First-principles data

| compound | space group | case | functional | remark | result | measured |
|---|---|---|---|---|---|---|
| O$_6$Pb$_2$SnTi | I4/m | biaxially strained by -0.5% in the (110) plane | SevenNet-0 (machine-learned potential) | - | volume 13.2 Å³ per atom | - |
| Ba$_3$Co$_4$O$_{12}$Sr | Pm | without spin polarization | GGA-PBE | doubtful | density of states within about 0.4 eV of the Fermi level 0.688 states/eV per atom | - |
| Ba$_2$HfO$_6$Ti | Fm-3m | - | PET-MAD-S 1.6 (machine-learned potential) | doubtful: the cells may differ in a second way, such as a distortion that only some of them made, so their differences needn't come from the stated change | energy relative to the Pmm2 order -3.304 meV/atom | - |
| AlIn$_2$N$_4$Sb | I-4 | - | SevenNet-l3i5 (machine-learned potential) | - | lowest optical phonon at the zone centre (negative if imaginary) 114.4 cm⁻¹ | - |
| fcc Cu | - | - | GGA-PBEsol | - | lattice constant a 3.576 Å; density 9.233 g/cm³; mean distance to the nearest neighbour 2.528 Å | a = 3.61 Å (fcc, 298 K), density = 8.92 g/cm³ (cubic, 293 K) |
| Au$_2$BiS$_4$Sb | Cc | +1.5% [001] uniaxial strain | r²SCAN | doubtful: the cell may not be fully relaxed | theoretical smallest direct gap 1.817 eV | - |
| LuNi$_4$Sn | F-43m | biaxially strained by +1.5% in the (001) plane | CHGNet 0.3.0 (machine-learned potential) | - | volume 14.3 Å³ per atom | unstrained LuNi4Sn (F-43m): volume = 14.18 Å³/atom (diffraction) |
| BaPbHf2O6 | Pmm2 | +0.8% uniaxial strain along [001] | GGA-PBE | doubtful | hole mass (harmonic mean over directions) 1.553 m_e | - |
| CsI$_6$RbSn | F-43m | +2.25% [111] uniaxial strain | PET-OMAD-S+D3(BJ) (machine-learned potential) | - | volume 39.3 Å³ per atom | - |
| YGe2SbTe5 | P3m1 | +1.6% uniaxial strain along [0001] | LDA | - | energy relative to the unstrained cell 1.274 meV/atom; uniaxial stress, positive in tension 0.962 GPa | - |
| WSTe | P-6m2 | +1% uniaxial strain along [1-100] | PBE+D3(BJ) | - | volume 20.6 Å³ per atom | - |
| S$_7$SeSn$_2$Ti$_2$ | P3m1 | - | LDA | doubtful: it includes the strain energy of another functional's geometry | formation energy -0.79 eV per atom | - |
| CHfMoN | P3m1 | biaxially strained by -2.4% in the (0001) plane | GGA-PBEsol | - | volume 10.9 Å³ per atom | - |
| AgAu$_2$In | F-43m | - | r²SCAN | - | volume 18.4 Å³ per atom | - |
| AlO$_6$ScY$_2$ | P-6m2 | biaxially strained by +0.5% in the (0001) plane | GGA-PBEsol | without LO-TO splitting | highest zone-center phonon 830 cm⁻¹ | - |
| AlIn$_3$N$_7$Sc$_3$ | Cm | - | HSE06 | - | theoretical smallest direct gap 2.469 eV | - |